{"compound": "monoclinic Nb2Se7TeW2", "space_group": "Pm, no. 6", "system": "+3% (001) biaxial strain", "method": "r2SCAN+D3(BJ)", "unit-cell edge length a [Å]": 6.081, "unit cell dimension b [Å]": 3.511, "lattice parameter c [Å]": 12.90, "mass density [g/cm3]": 7.442, "average nearest-neighbor distance ⟨d_NN⟩ [Å]": 2.576, "min. W–1NN distance [Å]": 2.531}
{"compound": "cubic Tl", "space_group": "Im-3m, no. 229", "method": "r2SCAN", "density of states within about 0.2 eV of the Fermi energy [states/eV per atom]": 0.458, "average band velocity magnitude at E_F [10⁵ m/s]": 12.58, "Drude ħω_p (rms average over x, y and z) [eV]": 8.390, "orientationally averaged ρλ figure of merit [10⁻¹⁶ Ω m²]": 9.627}
{"compound": "ScInAlGaO6", "space_group": "R3", "method": "PET-OMat-S+D3(BJ) (machine-learned potential)", "V/N [A^3/atom]": 10.7}
{"compound": "rhombohedral BiNaS2", "space_group": "R-3m, no. 166", "method": "PBE", "V/N [A^3/atom]": 24.4}
{"compound": "monoclinic Ag2O7P2Pd", "space_group": "C2/c, no. 15", "system": "+2% (010) biaxial strain", "method": "PBE+D2", "calculated E_g (direct) [eV]": 1.223}
{"compound": "SiC", "space_group": "P-6m2", "method": "r2SCAN", "formation energy per atom [eV per atom]": 1.12, "measured": "SiC (β, cubic, F-43m): formation enthalpy = -65.3 kJ/mol (298 K)"}
{"compound": "monoclinic Ga2InO6Sc", "space_group": "Cm, no. 8", "system": "+3% (001) biaxial strain", "method": "PBE", "electron effective mass m* [m_0]": 0.30}
{"compound": "MnPt3", "space_group": "Pm-3m", "system": "on the lattice of MnNi3", "method": "PBEsol", "density of states within about 0.2 eV of the Fermi energy [states/eV per atom]": 0.884, "electron spin polarization in an energy window around E_F [%]": 34.07, "max. atomic spin moment m_s [μB]": 2.837, "measured": "unstrained MnPt3 (Cu3Au type, Pm-3m): ordered moment = 3.64 μB (for Mn)"}
{"compound": "tetragonal BaO6SrZr2", "space_group": "P4/mmm, no. 123", "system": "-1.5% (001) biaxial strain", "method": "LDA", "strain perpendicular to the (001) plane [%]": 0.741}
{"compound": "orthorhombic ordered VSi0.75Ge0.25", "space_group": "Pmmm, no. 47", "method": "PET-OMAD-S (machine-learned potential)", "minimum optical phonon frequency ω_min at the Γ point (imaginary modes negative) [cm^-1]": -58.32}
{"compound": "Sb2SnTe4", "system": "ultrathin sheet", "method": "PBE", "IP [eV]": 4.93}
{"compound": "ilmenite FeO3Ti", "method": "PW91", "magnetic moment [μB/atom]": 0.80}
{"compound": "rhombohedral SSb2Te2", "space_group": "R3m, no. 160", "system": "P = 1.5 GPa", "method": "GW (G0W0 from PBE)", "remark": "doubtful: the step to a band edge, which was taken from another method's bands, may not hold here", "calculated bandgap energy [eV]": 0.38}
{"compound": "InGaPSb", "space_group": "Cm", "method": "rVV10", "remark": "doubtful", "density of states within about 0.2 eV of the Fermi energy [states/eV per atom]": 0.099}
{"compound": "rhombohedral O3SrTi", "space_group": "R3m, no. 160", "method": "r2SCANh", "calculated E_g (direct) [eV]": 3.829, "measured": "O3SrTi (cubic perovskite, Pm-3m): smallest direct gap = 3.75 eV"}
{"compound": "monoclinic ordered Ge0.5Sn2.5N4", "space_group": "Pm, no. 6", "system": "sheared by +4.5% between the [001] and [010] axes", "method": "HSE06@PBE", "calculated bandgap energy [eV]": 1.16}
{"compound": "NbCoNiAl", "space_group": "P4mm", "method": "PBEsol", "remark": "doubtful: it includes the strain energy of another functional's geometry", "formation energy per atom [eV per atom]": -0.39}
{"compound": "AgCd", "space_group": "Pm-3m", "method": "SCAN", "V/N [A^3/atom]": 18.5, "measured": "volume = 18.46 Å³/atom (diffraction)"}
{"compound": "CoF2", "system": "ultrathin sheet", "method": "PBEsol", "WF [eV]": 5.85}
{"compound": "FeSe", "space_group": "P4/nmm", "system": "+3% uniaxial strain along [110], other dimensions held", "method": "r2SCAN", "remark": "doubtful", "density of states within about 0.2 eV of the Fermi energy [states/eV per atom]": 0.681, "average band velocity magnitude at E_F [10⁵ m/s]": 2.554}
{"compound": "trigonal N2TaW", "space_group": "P3m1, no. 156", "method": "PBEsol", "V/N [A^3/atom]": 12.3}
{"compound": "In6AlAs7", "space_group": "I-4m2", "method": "PET-OMAD-S (machine-learned potential)", "V/N [A^3/atom]": 27.4}
{"compound": "trigonal AlCu2InO4", "space_group": "P-3m1, no. 164", "method": "r2SCAN", "V/N [A^3/atom]": 11.8}
{"compound": "MgO", "method": "GW (G0W0 from PBE)", "calculated E_g (direct) [eV]": 6.885, "measured": "band gap = 7.83 eV (rock salt)"}